Mg3ZnO4 (Pm-3m) / WC / bulk modulus 165 GPa
ordered SnS₁.₂₅Se₀.₇₅ (No. 8) / PBEsol (remark: doubtful) / hole mass (harmonic mean over directions) 0.834 m_e
ordered Ge₀.₅Si₀.₅SSe (No. 1), ordering with P1 symmetry, 58% of pairs unlike / LDA / volume 23.1 Å³ per atom
ordered Cd₀.₅Zn₀.₅Te (No. 156) / PBE / hole mass (harmonic mean over directions) 0.174 m_e
FeB-type TiSi, external pressure of 4 GPa / PBE / longest distance from Si to its first shell of neighbours 2.743 Å / change in volume -2.584 %
TaNb2AsO10 (Pm), -1% uniaxial strain along [010] / r2SCAN / volume 13.2 Å³ per atom
ordered AlAs₀.₅Sb₀.₅ (No. 115), +3% biaxial strain parallel to (001), zero out-of-plane strain / PBEsol / hole mass (harmonic mean over directions) 0.149 m_e / energy relative to the unstrained cell 18.47 meV/atom / mean in-plane stress, positive in tension 3.670 GPa
InS, isolated sheet, lattice parameters set to InSe values / PBE / electron affinity 3.91 eV
CsCl-type RuSi (Pm-3m) / PBE / density of states within about 0.2 eV of the Fermi level 0.118 states/eV per atom
ZrSi (Cmmm), on the lattice of TiSi / PBE / mean distance to the nearest neighbour 2.632 Å / mean distance from the Zr site to its 12 nearest neighbours 2.753 Å
Fe2Co3Cu3 (P-4m2) / SevenNet-0 (machine-learned potential) (remark: without LO-TO splitting) / top optical phonon 216 cm⁻¹
SiC4 (R3m), +1% biaxial strain in the (0001) plane / MACE-MPA-0 (machine-learned potential) / volume 7.7 Å³ per atom
Cs2AgBiIBr5 (I4mm), at 2 GPa / HSE06@PBE / calculated band gap 1.70 eV
ordered Ni₃Ga₀.₅Al₀.₅ (No. 123), external pressure of 4.5 GPa / r2SCAN / density of states within about 0.2 eV of the Fermi level 0.571 states/eV per atom / spin polarisation near the Fermi level -61.99 % / largest spin moment on one atom 0.331 μB
As (No. 221) / PBEsol / volume 19.5 Å³ per atom [experiment: As (R-3m): volume 21.30 Å³/atom (4 K, diffraction)]
Ba₂FeNbO₆ (No. 123) / LAK (remark: doubtful: it includes the strain energy of another functional's geometry) / energy of formation -2.78 eV per atom